Within BLYP, Ta3NbO10 (Pm) is found to have a calculated energy band gap of 2.17 eV. MoNb2CN2 (P-6m2) was studied in r2SCAN, where its calculated energy band gap equals 0.00 eV. Within HSE06, GaSc3N4 (P-43m) (on the lattice of GaY3N4) is found to have a calculated energy band gap of 2.56 eV. Ga2Al2N3As (P3m1) ([11-20] axis strained by +2%, remaining dimensions unchanged) was studied in PBE+D4, where its calculated energy band gap equals 0.00 eV. Experimentally, unstrained SiC (3C, F-43m) has a band gap of 2.2 eV (298 K). 3C-SiC (F-43m) (-1% biaxial strain in the (001) plane) was studied in GFN1-xTB (tight binding), where its calculated energy band gap equals 1.87 eV. KScHf2O6 (I-42m) was studied in LDA, where its calculated energy band gap equals 3.12 eV. Within PBE0@PBE, Sr2InTaN4 (C2/m) is found to have a calculated energy band gap of 2.15 eV. LiBaP (P-6m2) (with the lattice vectors of LiBaAs) was studied in PBE, where its calculated energy band gap equals 0.75 eV. Cs2AgYF6 (P4/mmm) (ordered P4/mmm structure with 33% unlike-atom pairs) was studied in WC, where its calculated energy band gap equals 0.92 eV. Within r2SCAN+D4, Al3B5As8 (Cm) (-1% biaxial strain in the (010) plane) is found to have a calculated energy band gap of 0.00 eV. Experiment gives PdCu3 (Fm-3m) a band gap of 0 eV (a metal, no gap). Within r2SCAN+SOC, L12 PdCu3 is found to have a calculated energy band gap of 0.00 eV. LiCuAg6O4 (C2) (-1% equibiaxial strain in (010)) was studied in PBE (remark: doubtful: the cells may differ in a second way, such as a distortion that only some of them made, so their differences needn't come from the stated change), where its calculated energy band gap equals 0.00 eV. NbZr2O6 (P-3m1) was studied in WC, where its calculated energy band gap equals 0.00 eV. Within rSCAN, KAlSiO4 (P31c) is found to have a calculated energy band gap of 5.20 eV. Cu2InGaO4 (C2/m) was studied in LDA, where its calculated energy band gap equals 0.57 eV. Experimentally, unstrained AlSb (F-43m) has a band gap of 1.6 eV (300 K). Within HSE06@PBE, AlSb (+2.4% equibiaxial strain in (111), other strain components zero) is found to have a calculated energy band gap of 1.44 eV. GaAlN2 (P3m1) (-0.5% equibiaxial strain in (0001)) was studied in HSE06@PBE, where its calculated energy band gap equals 4.23 eV. Measurements on unstrained CdCl2 (R-3m) find a band gap of 6.4 eV (single crystal, near-normal-incidence reflectance). CdCl2 (R-3m) (+3% equibiaxial strain in (0001), other strain components zero) was studied in revPBE+D3(BJ), where its calculated energy band gap equals 3.28 eV. MgAg2In (Fm-3m) was studied in PBEsol+D3(BJ), where its calculated energy band gap equals 0.00 eV. Within HSE06@PBE, Cd3ZnSe4 (P21) is found to have a calculated energy band gap of 1.54 eV. CoNiSi4 (R-3m) (uniaxial [11-20] strain of -0.75%) was studied in PBE, where its calculated energy band gap equals 0.00 eV. GaAl2B3N6 (Cm) (uniaxial [100] strain of +1.5%) was studied in PBEsol, where its calculated energy band gap equals 3.96 eV. Within r2SCAN, HfTi3O8 (Pmmm) (uniaxial [010] strain of +1.6%) is found to have a calculated energy band gap of 2.18 eV. CsTlAs2F12 (P-1) (-3.6% equibiaxial strain in (001), other strain components zero) was studied in HSE06@PBE, where its calculated energy band gap equals 5.86 eV. Within PBEsol, theta-Ga2Cu (with the lattice vectors of Al2Cu) is found to have a calculated energy band gap of 0.00 eV. Cs4BaBr6 (R-3c) was studied in r2SCAN, where its calculated energy band gap equals 4.90 eV. Within PBE, Tl2VCS (P-6m2) (spins ferromagnetic) is found to have a calculated energy band gap of 0.00 eV. Experiment gives unstrained GeSe (orthorhombic distorted rocksalt, Pnma) a band gap of 1.1 eV. Within GW (G₀W₀@PBEsol), orthorhombic GeSe (uniaxial [001] strain of -1.5%) is found to have a calculated energy band gap of 0.73 eV. Experimentally, unstrained LiNbO3 (R3c) has a band gap of 4.0 eV (approximate value). ferroelectric LiNbO3 (uniaxial [11-20] strain of -1%) was studied in r2SCAN, where its calculated energy band gap equals 3.99 eV. Within PBEsol, PdAuAl4 (R-3m) (P = 10 GPa) is found to have a calculated energy band gap of 0.00 eV. Measurements on unstrained GeTe (distorted rock salt, R3m) find a band gap of 0.6 eV. Within HSE06, alpha-GeTe (R3m) (-2.4% equibiaxial strain in (10-10)) (remark: doubtful: the step to a band edge, which was taken from another method's bands, may not hold here) is found to have a calculated energy band gap of 0.33 eV. Within PBE, tetragonal La2CoO4 (I4/mmm) (+2% uniaxial strain along [100], other dimensions held) is found to have a calculated energy band gap of 0.00 eV.